- BCSc (space group Cmcm, orthorhombic), compare: mixture: RPBE GGA-RPBE atomic volume 11.04 Å3/atom, E_form (GGA-RPBE) -0.478 eV per atom
- Al₃Cr (space group I4/mmm, tetragonal), compare: mixture: RPBE GGA-RPBE atomic volume 15.00 Å3/atom, E_form (GGA-RPBE) -0.163 eV per atom, largest atomic magnetic moment calculated with the RPBE functional 2.17 μB [measured: Al3Cr (phase not stated): formation enthalpy = -12 kcal/mol (298 K)]
- skutterudite cobalt triphosphide, compare: elements: RPBE GGA-RPBE atomic volume 14.66 Å3/atom, E_form (GGA-RPBE) -0.458 eV per atom [measured: volume = 14.33 Å³/atom (diffraction), formation enthalpy = -65 kcal/mol (298 K)]
- Ag3BiTe3 (space group R-3), compare: mixture: RPBE GGA-RPBE atomic volume 31.18 Å3/atom, E_form (GGA-RPBE) -0.123 eV per atom
- CuFe₂Ge₂ (space group Pmma, orthorhombic), compare: mixture: RPBE GGA-RPBE atomic volume 13.84 Å3/atom, E_form (GGA-RPBE) -0.063 eV per atom, largest atomic magnetic moment calculated with the RPBE functional 1.76 μB [measured: volume = 13.39 Å³/atom (diffraction)]
- TiNiAs (space group Pnma), compare: elements: RPBE GGA-RPBE atomic volume 14.23 Å3/atom, E_form (GGA-RPBE) -0.714 eV per atom
- CsLaTe₂ (space group R-3m, rhombohedral), compare: mixture: RPBE GGA-RPBE atomic volume 46.43 Å3/atom, E_form (GGA-RPBE) -1.502 eV per atom